## UNi2Si2 (space group I4/mmm)
SevenNet-l3i5 (machine-learned potential) results
volume: 14.7 Å^3/atom
experiment: volume = 15.01 Å³/atom (diffraction)

## Zn$_{2}$TlNaP$_{2}$ (space group P-3m1)
PBEsol results
volume: 21.4 Å^3/atom

## Hf$_{2}$S$_{3}$ (space group C2/m)
r²SCAN+D3(BJ) results
volume: 19.4 Å^3/atom

## WTi3O8 (space group Immm), +1.2% biaxial strain in the (001) plane
MACE-MPA-0 (machine-learned potential) results
volume: 11.3 Å^3/atom

## Ni$_{3}$PtLa$_{2}$ (space group R-3m)
MACE-MPA-0 (machine-learned potential) results
volume: 17.6 Å^3/atom

## Cd$_{3}$MgS$_{2}$Se$_{2}$ (space group Fmm2)
r2SCAN results
volume: 26.4 Å^3/atom

## TaZnAl2 (space group I-4m2)
PBEsol results
volume: 15.3 Å^3/atom

## Bi$_{2}$ZrHf$_{3}$As$_{2}$ (space group P3m1)
optB88-vdW results
volume: 23.1 Å^3/atom

## BaCaAl4Se4Te4 (space group C222)
PBEsol results
volume: 29.6 Å^3/atom

## Ag8Al3Ga3 (space group Pm), Pm order with 67% unlike pairs
PBEsol results
volume: 16.4 Å^3/atom

## Re$_{2}$U (space group P6$_{3}$/mmc)
r2SCAN results
volume: 17.9 Å^3/atom
experiment: volume = 18.24 Å³/atom (diffraction)

## Ni$_{4}$Hf$_{3}$Si$_{4}$ (space group Immm)
PBEsol results
volume: 13.7 Å^3/atom

## Sc3NiGa3Ge2 (space group P-62m)
PBEsol results
volume: 16.4 Å^3/atom

## 1T-TiS2 (space group P-3m1), -2% uniaxial strain along [0001]
LDA results
volume: 17.0 Å^3/atom
experiment: unstrained TiS2 (P-3m1): volume = 18.96 Å³/atom (diffraction)

## Mg2Pb3S3Se2 (space group Imm2), +2% biaxial strain in the (001) plane
r2SCAN results
volume: 25.1 Å^3/atom

## LuKO$_{2}$ (space group R-3m)
MACE-MPA-0 (machine-learned potential) results
volume: 15.6 Å^3/atom

## Ru$_{2}$YP$_{2}$ (space group P4/nmm)
PBEsol results
volume: 15.5 Å^3/atom

## stannite-type HgCu$_{2}$GeS$_{4}$, -3% (110) biaxial strain
r2SCAN results
volume: 19.2 Å^3/atom
experiment: unstrained HgCu2GeS4 (I-42m): volume = 19.84 Å³/atom (diffraction)

## InAl5NSb5 (space group P3m1)
MACE-MPA-0 (machine-learned potential) results
volume: 27.6 Å^3/atom

## stannite Cu2ZnSiS4 (space group I-42m), +0.8% biaxial strain in the (110) plane
PBEsol results
volume: 17.7 Å^3/atom
experiment: unstrained Cu2ZnSiS4 (Pmn21): volume = 18.26 Å³/atom (296 K, diffraction)

## Pd$_{12}$WMg$_{3}$ (space group P4/mmm)
PBEsol results
volume: 14.8 Å^3/atom

## AlGaRh$_{2}$Hf$_{2}$ (space group P-6m2)
HSE06 results
volume: 16.6 Å^3/atom

## MgSr$_{2}$BaTe$_{4}$ (space group P2/m), P2/m site ordering, fraction of unlike pairs = 46%
r2SCAN results
volume: 36.7 Å^3/atom

## Cu2O (space group Pn-3m)
rigid-ion Morse (force field) results
volume: 13.0 Å^3/atom
experiment: volume = 12.97 Å³/atom (diffraction)